{"formula": "rhombohedral Ca2PI", "sg": "R-3m", "case": "(11-20)-oriented surface, slab thickness = 4.3 Å", "xc": "DFT-LDA", "remark": "doubtful: it includes the strain energy of another functional's geometry", "surface formation energy [J/m^2]": 0.69}
{"formula": "trigonal WSnS2TeSe", "sg": "P3m1", "case": "neutral vacancy on the selenium sublattice, supercell of 24 atoms", "xc": "rVV10", "DOS near E_F (about ±0.4 eV) [states/eV per atom]": 0.289}
{"formula": "tetragonal NbS2", "sg": "P42/mnm", "case": "(100)-oriented surface, slab thickness = 9.0 Å", "xc": "DFT-LDA", "DOS near E_F (about ±0.2 eV) [states/eV per atom]": 0.871}
{"formula": "rhombohedral NbTaLiNaO6", "sg": "R3", "xc": "DFT (PBE)", "electron effective mass [m0]": 1.41}
{"formula": "tetragonal Ti3Hf2N5", "sg": "I4/mmm", "xc": "DFT (PBEsol)", "cell length a [angstrom]": 3.076, "unit cell dimension c [angstrom]": 21.64}
{"formula": "rhombohedral ZnGaInO4", "sg": "R3m", "case": "neutral vacancy on the oxygen sublattice (next to 1 Ga and 3 In), supercell of 28 atoms", "xc": "r2SCAN meta-GGA", "average outward breathing displacement of the defect's nearest neighbours [angstrom]": -0.016, "maximum displacement of a host atom from its unrelaxed position [angstrom]": 0.110}
{"formula": "Li2ZnGe", "sg": "F-43m", "xc": "DFT (PBEsol)", "DOS near E_F (about ±0.4 eV) [states/eV per atom]": 0.065}
{"formula": "monoclinic Ni3Pd2Pt3Si4", "sg": "Pm", "xc": "DFT-LDA", "DOS near E_F (about ±0.4 eV) [states/eV per atom]": 0.221}
{"formula": "rhombohedral Sc2O3", "sg": "R-3c", "case": "(0001)-oriented surface, slab thickness = 9.4 Å", "xc": "DFT (PBEsol)", "mean nearest-neighbor separation [angstrom]": 2.022, "separation of the film's two opposite outermost atomic planes [angstrom]": 7.036, "minimum interatomic distance [angstrom]": 1.944}
{"formula": "orthorhombic KCsPO3F", "sg": "Pnma", "xc": "DFT-LDA", "remark": "doubtful: it includes the strain energy of another functional's geometry", "E_mix (ref. K2PO3F and Cs2PO3F, both Pnma) [meV per atom]": 4.754}
{"formula": "trigonal AlInPSb", "sg": "P3m1", "case": "neutral vacancy on the phosphorus sublattice, supercell of 36 atoms", "xc": "vdW-DF-cx", "remark": "doubtful", "total spin moment m_s of the cell [μ_B]": 0.160, "maximum local spin moment [μ_B]": 0.021}
{"formula": "monoclinic NiPtGeSi", "sg": "P21/m", "case": "(010)-oriented surface, slab thickness = 5.4 Å", "xc": "DFT (PBE)", "E_vac − E_F [eV]": 4.69}
{"formula": "Ga2AlP3", "case": "(010) film, about 12 Å thick ({110} on the underlying cubic axes), with As for the outermost P", "xc": "r2SCAN meta-GGA", "electron affinity χ [eV]": 4.19}
{"formula": "tetragonal Al2CuRu", "sg": "P4/mmm", "xc": "DFT-LDA", "cell length a [angstrom]": 3.021, "unit cell dimension c [angstrom]": 5.601, "volumetric mass density [g/cm3]": 7.102, "mean nearest-neighbor separation [angstrom]": 2.544, "minimum interatomic distance [angstrom]": 2.534}
{"formula": "rhombohedral ZrHfC2", "sg": "R-3m", "case": "chlorine-on-carbon substitution, site fraction 1/14", "xc": "DFT (PBEsol)", "cell length a [angstrom]": 3.310, "unit cell dimension c [angstrom]": 16.22, "average distance from the impurity site to the 6 nearest atoms [angstrom]": 2.520, "relative change in mean atomic volume [%]": 2.838}
{"formula": "Sn3Si11C2", "sg": "Cm", "xc": "DFT (PBEsol)", "⟨d_NN⟩ for Sn [angstrom]": 2.431}
{"formula": "ZrCuSiAs", "sg": "P4/nmm", "case": "(100) surface, 3.6 Å film", "xc": "DFT (PBEsol)", "surface formation energy [J/m^2]": 1.66}
{"formula": "monoclinic Ni3Co2Fe5", "sg": "P2/m", "xc": "PET-OMat-S (machine-learned potential)", "volume per atom [Å^3/atom]": 11.2}
{"formula": "NbC", "sg": "F-43m", "xc": "MACE-MPA-0 (machine-learned potential)", "volume per atom [Å^3/atom]": 14.2, "experimental value": "NbC (Fm-3m): volume 11.16 Å³/atom (diffraction)"}
{"formula": "trigonal Sr2H3I", "sg": "P-3m1", "case": "selenium-on-iodine substitution, site fraction 1/4", "xc": "DFT (PBE)", "cell length a [angstrom]": 4.238, "unit cell dimension c [angstrom]": 7.515, "average distance from the impurity site to the 20 nearest atoms [angstrom]": 3.738, "relative change in mean atomic volume [%]": -3.116}
{"formula": "α-ZrSi", "case": "(010)-oriented surface, slab thickness = 7.6 Å", "xc": "r2SCAN meta-GGA", "E_vac − E_F [eV]": 3.51}
{"formula": "AuCuSn2", "sg": "Imm2", "xc": "DFT-LDA", "remark": "doubtful: it includes the strain energy of another functional's geometry", "ΔE_f [eV atom⁻¹]": -0.15}
{"formula": "cubic Ni3CoSi8", "sg": "Pm-3m", "case": "manganese-on-nickel substitution, site fraction 1/6", "xc": "DFT (PBE)", "DOS near E_F (about ±0.4 eV) [states/eV per atom]": 0.248}
{"formula": "orthorhombic Cr2MoSi6", "sg": "C222", "case": "(001)-oriented surface, slab thickness = 6.4 Å", "xc": "DFT-LDA", "remark": "doubtful", "E_vac − E_F [eV]": 4.61}